hcp titanium; DFT-PBE; volume 17 Å³ per atom [expt.: volume 17.64 Å³/atom (diffraction)]
CoCuIn (space group P3m1); SevenNet-0 (machine-learned potential); volume 15 Å³ per atom
strontium manganite (space group P6_3/mmc); MACE-MPA-0 (machine-learned potential); volume 13 Å³ per atom
ordered Mo0.5W0.5N (space group P3m1), (2+2) SL; DFT-PBEsol; volume 10 Å³ per atom
Ta3Ti (space group Cmmm); DFT (LDA); volume 17 Å³ per atom
BaAuBi (space group P6_3/mmc); DFT-r2SCAN; volume 33 Å³ per atom [expt.: volume 31.84 Å³/atom (diffraction)]
FeCoPdNi (space group Pmmm); EAM (force field); volume 12 Å³ per atom
ordered In0.25Ga0.75As (space group Pmm2); PET-OMAD-S (machine-learned potential); volume 24 Å³ per atom
ZrTi2VSi4 (space group Pmmm); DFT-PBEsol; volume 15 Å³ per atom
Zn6SSe5 (space group Cm); DFT-r2SCAN; volume 22 Å³ per atom
Ga4P3N (space group Amm2); DFT (LDA); volume 17 Å³ per atom
Sn2Pb2Se2TeS (space group P4/mmm), (2+2) SL; DFT-PBE; volume 30 Å³ per atom
NaLiNb2O6 (space group R3), 2 + 2 superlattice; PET-OMat-S (machine-learned potential); volume 12 Å³ per atom
PtAgCu2 (space group P4/mmm); SevenNet-0 (machine-learned potential) (remark: doubtful: it relaxed to a cell whose proportions differ from the given one's by over 8%); volume 14 Å³ per atom
ordered Ta0.5Nb0.5N (space group Pmma); PET-OMat-S (machine-learned potential); volume 11 Å³ per atom
perovskite cesium cadmium fluoride; DFT (LDA); volume 17 Å³ per atom